Simulation summary

- Li4CdN2 (C2/m), -1.2% isotropic strain within the (0001) plane: MN15-L computed bandgap energy 0.8 eV
- NaBiSTe (R3m): HSE cell volume per atom 28 Å³/atom
- KFeO3 (Pm-3m): HSE cell volume per atom 11 Å³/atom
- B20 iron monosilicide: DFT-LDA (remark: doubtful: the gap is so narrow that the bands may be crossed or inverted) computed direct gap Eg,dir 0.155 eV [experimental value: smallest direct gap = 0.08 eV (single crystal, 4.2 K, infrared reflectivity and THz spectroscopy)]
- Magnéli phase tungsten violet oxide, +0.75% isotropic strain within the (001) plane: HSE (remark: doubtful: the cell isn't fully relaxed) density of electronic states g(E) within roughly 0.4 eV on either side of the Fermi level 0.160 states/eV per atom, strain energy 2.295 meV atom⁻¹, avg. in-plane stress (+ = tension) 3.814 GPa
- kesterite-type copper zinc tin selenide, -1% uniaxial strain parallel to [100]: vdW-DF2 cell volume per atom 26 Å³/atom [experimental value: unstrained Cu2ZnSnSe4 (I-42m): volume = 22.93 Å³/atom (diffraction)]
- HgB2GeO6 (R-3): GGA-PBEsol conduction-band effective mass 0.46 m_e
- Cu3IrIn8 (Pm-3m), at p = 3 GPa: r²SCAN (remark: doubtful) density of electronic states g(E) within roughly 0.4 eV on either side of the Fermi level 0.392 states/eV per atom
- CoNiInSb (Pmma): DFT-LDA (remark: doubtful; without LO-TO splitting) ω_max(Γ) 268 cm-1
- ZrNbMn2 (P4/mmm): GGA-PBEsol heat of formation -0.1 eV per atom
- Ge3SeTe2 (P-3m1): r²SCAN computed direct gap Eg,dir 0.231 eV
- UPd5Al2 (I4/mmm), +0.75% isotropic strain within the (110) plane: PBEsol+SOC density of electronic states g(E) within roughly 0.2 eV on either side of the Fermi level 1.059 states/eV per atom, maximum local spin moment 1.627 μ_B, maximum absolute local orbital moment 2.907 μ_B
- Ta2Pt2Se5Te3 (P3m1): OFR2 density of electronic states g(E) within roughly 0.4 eV on either side of the Fermi level 0.459 states/eV per atom
- In2AlNSb2 (F222): HSE density of electronic states g(E) within roughly 0.2 eV on either side of the Fermi level 0.342 states/eV per atom
- half-Heusler HfPtPb: HSE bulk modulus B 144 GPa
- ordered BeS0.2Te0.8 (Imm2): GW (G0W0 from r2SCAN) computed direct gap Eg,dir 2.641 eV
- Ru3CoAl4 (I4/mmm), +1.5% isotropic strain within the (110) plane: vdW-DF3-opt1 density of electronic states g(E) within roughly 0.2 eV on either side of the Fermi level 0.682 states/eV per atom
- Sn3Si5C6Ge2 (P3m1): vdW-DF-cx density of electronic states g(E) within roughly 0.4 eV on either side of the Fermi level 0.137 states/eV per atom
- Li2BaCrO4 (I-42m): OFR2 conduction-band effective mass 1.60 m_e
- C30H20OTe (P-1): DFT-LDA computed direct gap Eg,dir 1.379 eV
- Co8Ag (I4/mmm): MACE-MPA-0 (machine-learned potential) (remark: without LO-TO splitting) ω_max(Γ) 231 cm-1
- Ni3AgCuIn3 (Pmm2): TM heat of formation 0.0 eV per atom
- CuSnSiP3 (Cm): PET-OMat-S (machine-learned potential) cell volume per atom 20 Å³/atom
- Cd3Y3AgCuZn (P-6): GGA-PBEsol cell volume per atom 21 Å³/atom